DFT results

Tl$_{4}$O$_{3}$, 2D sheet, +2% biaxial strain in its plane
functional: LDA
electron affinity (EA): 3.94 eV

antiperovskite lithium oxide chloride
functional: PBE+D3
calculated energy gap: 5.09 eV

tetragonal Sn$_{4}$SeTe$_{3}$ (P4/mmm, no. 123)
functional: r2SCAN
ρ: 6.250 g cm⁻³
average nearest-neighbor distance: 3.097 Å
a: 4.452 Å
c-axis length: 12.56 Å
average nearest-neighbor distance at the 6-coordinate Sn site: 3.145 Å

trigonal cadmium(II) selenide (CdSe) (P3$_{2}$21, no. 154)
functional: PET-OMAD-S+D3(BJ) (machine-learned potential)
remark: doubtful
V/N: 21.5 Å3/atom
experiment: CdSe (P63mc): volume = 28.05 Å³/atom (diffraction)

hexagonal Co$_{10}$Fe$_{3}$Y$_{3}$C$_{2}$ (P6/mmm, no. 191)
functional: PBE
a: 5.021 Å
c-axis length: 10.57 Å

trigonal NbSi$_{3}$C$_{4}$ (P3m1, no. 156)
functional: PBE
DOS within ~0.2 eV of E$_{F}$: 0.322 states/eV per atom

gallium(III) arsenide (GaAs), +2% uniaxial strain along [110]
functional: PBE+D3(BJ)
V/N: 23.1 Å3/atom
experiment: unstrained GaAs (F-43m): volume = 22.59 Å³/atom (diffraction)

orthorhombic Hf$_{2}$NTe (Pmm2, no. 25)
functional: PBE
average nearest-neighbor distance: 2.516 Å
a: 3.267 Å
unit cell dimension b: 3.404 Å
c-axis length: 6.494 Å
average nearest-neighbor distance at the 6-coordinate Te site: 2.901 Å